Calculated properties

HSE06 predicts that NaCl-type calcium monoselenide (under 6 GPa) has a calculated Eg^dir of 3.902 eV. In experiments on CaSe (NaCl type, Fm-3m) at ambient pressure, the smallest direct gap is 4.9 eV (single crystal, 2 K, direct gap at X point).
PBEsol predicts that InAlP2 (P-4m2, #115) (uniaxial strain ∥ [100]: -3.6%, transverse dimensions constant) has a calculated Eg^dir of 1.461 eV. In experiments on Al0.5In0.5P (alloy, F-43m), the smallest direct gap is 2.69 eV (film, 5 K).
PBE0 gives NaAsCO (R3m) a calculated Eg^dir of 4.582 eV.
B3LYP gives GeSiC2 (P-4m2, #115) a calculated Eg^dir of 3.452 eV.
PBEsol gives rock-salt CsF (Fm-3m) a calculated Eg^dir of 5.613 eV.
PBEsol predicts that sodium azide (R-3m, #166) (uniaxial strain ∥ [11-20]: +3%) (remark: doubtful: the cells may differ in a second way, such as a distortion that only some of them made, so their differences needn't come from the stated change) has a calculated Eg^dir of 4.464 eV.
GW (G0W0@PBEsol) gives dilithium cyanamide (I4/mmm, #139) (uniaxial strain ∥ [001]: +1%) a calculated Eg^dir of 5.951 eV.
PBE gives ScAlN2 (R-3m, #166) a calculated Eg^dir of 2.595 eV.
GW (G0W0@LDA) predicts that zinc-blende beryllium monosulfide (uniaxial strain ∥ [110]: -0.5%) has a calculated Eg^dir of 7.309 eV.
GW (G0W0@PBE) predicts that half-Heusler lithium zinc phosphide has a calculated Eg^dir of 2.402 eV.
PBEsol predicts that alpha-LiGaO2 (R-3m) has a calculated Eg^dir of 4.178 eV. In the lab, LiGaO2 (orthorhombic, Pna21) shows a band gap of 5.6 eV.
HSE06 gives MgZnSe2 (R-3m, #166) a calculated Eg^dir of 1.604 eV.
B3LYP predicts that cubic aluminum monophosphide ((001) plane strained biaxially by -1%) has a calculated Eg^dir of 4.858 eV. When unstrained AlP (zincblende, F-43m) is measured, the smallest direct gap is 3.63 eV (4 K, optical).
LDA predicts that AlBP2 (P-4m2, #115) has a calculated Eg^dir of 0.554 eV.
PBE gives zinc-blende cadmium(II) telluride a calculated Eg^dir of 0.583 eV. Experiment gives it a band gap of 1.47 eV (direct).
LDA gives rock-salt calcia (uniaxial strain ∥ [001]: +3%) a calculated Eg^dir of 3.814 eV. Experimentally, unstrained CaO (NaCl structure, Fm-3m) has a smallest direct gap of 6.88 eV (2 K, at X).
PBE gives zinc-blende boron monophosphide ((001) plane strained biaxially by -3%) a calculated Eg^dir of 3.267 eV. When BP (F-43m) is measured, the smallest direct gap is 4.25 eV (film, photo- and electroreflectance).
HSE06 predicts that rock-salt SrSe (Fm-3m) (+1.5% uniaxial strain along [001]) has a calculated Eg^dir of 3.675 eV. In the lab, unstrained SrSe (NaCl structure, Fm-3m) shows a smallest direct gap of 4.47 eV (2 K, at X).
r2SCANh predicts that Zn2SSe (P-4m2, #115) has a calculated Eg^dir of 2.894 eV.
LDA gives β-strontium carbodiimide ((0001) plane strained biaxially by +1.6%) a calculated Eg^dir of 3.963 eV.
optB88-vdW predicts that cubic aluminium antimonide has a calculated Eg^dir of 1.252 eV. In experiments on it, the smallest direct gap is 2.22 eV (300 K).
HSE06 gives hexagonal lithium iodide a calculated Eg^dir of 5.152 eV. In the lab, LiI (P63mc) shows an optical gap of 6.12 eV (film, exciton spectrum).
LDA (VWN) gives LiBaAs (P-6m2, #187) (under 1 GPa) a calculated Eg^dir of 0.484 eV.
PBEsol gives Al2BAs3 (P3m1, #156) ([1-100], [0001] shear strain component = +2.4%) a calculated Eg^dir of 0.367 eV.
GLLB-SC predicts that CdZn2S2Se (I-4m2, #119) has a calculated Eg^dir of 2.540 eV.
GW (G0W0@PBE) predicts that rock-salt sodium bromide (under biaxial strain of -1.5% in the (110) plane, other dimensions fixed) has a calculated Eg^dir of 6.676 eV. Measurements on unstrained NaBr (NaCl structure, Fm-3m) find a band gap of 7.5 eV.
PBEsol gives zinc-blende cadmium(II) selenide (F-43m, #216) (under 2 GPa) a calculated Eg^dir of 0.549 eV. When CdSe (zincblende, F-43m) at ambient pressure is measured, the band gap is 1.7 eV (300 K).
GW (G0W0@PBE) predicts that antifluorite sodium monoxide (under 5 GPa) has a calculated Eg^dir of 4.302 eV.
r²SCAN gives NaCl-type silver monoiodide a calculated Eg^dir of 3.024 eV. Experimentally, AgI (P63mc) has a band gap of 2.8 eV.
HSE06@PBE gives antifluorite disodium sulfide ((001) plane strained biaxially by -1%) a calculated Eg^dir of 3.538 eV.
PBE0@PBE predicts that GaAlN2 (R-3m, #166) (using the InAlN2 cell parameters) has a calculated Eg^dir of 3.402 eV.
HSE06@PBE gives hexaboron monoxide (R-3m, #166) ((0001) plane strained biaxially by -2%) a calculated Eg^dir of 2.922 eV.